Benchmark for C3H9N3O3 (P-1)

Volume. Calculations give 9.03 Å³/atom with r2SCAN+rVV10. In the lab it is 9.51 Å³/atom (120 K, diffraction).